Simulation summary

- CaC2-type BaO2: GGA-PBEsol (remark: without LO-TO splitting) top zone-centre optical mode 916 cm-1 [observed: highest zone-centre phonon 843 cm⁻¹ (powder, Raman)]
- Cl1 Na1 Pb1 S1 (P4/mmm): HSE calculated Eg^dir 1.28 eV
- As5 Cu1 Ga2 Si2 (P1): HSE net magnetic moment μ 0.00 μB per atom
- Lu2ZrO2I4 (P3m1): r²SCAN electron DOS mass 2.46 m0, electron effective mass in the lightest direction 0.91 m0, energy of the next band above the CBM at the same k-point, relative to the CBM 1.06 eV, m*_DOS,h 1.50 m0, minimum eigenvalue of the hole effective-mass tensor 0.42 m0, separation ΔE between the top valence band and the next lower band at the hole band edge 3.00 eV
- Cd1 Hg2 I2 Se2 (P-4m2): r²SCAN+rVV10 calculated density 6.51 g cm⁻³, energy above the convex hull of competing phases 43 meV/atom, E_coh 2.00 eV per atom
- Au2 In1 Sc1 (Fm-3m): r²SCAN hyperbolic bandwidth 0.00 eV, chroma in the L*a*b* color space 12, L* value 82, redness (a*) 1, b* value 12, lowest principal plasma energy 6.13 eV
- Au1 Hf1 Te3 Tl1 (P21/m): r²SCAN calculated density 8.84 g cm⁻³, energy above the convex hull of competing phases 10 meV/atom, E_coh 3.73 eV per atom
- Ba1 N2 Zr1 (P4/nmm): r²SCAN electron band mass 0.34 m0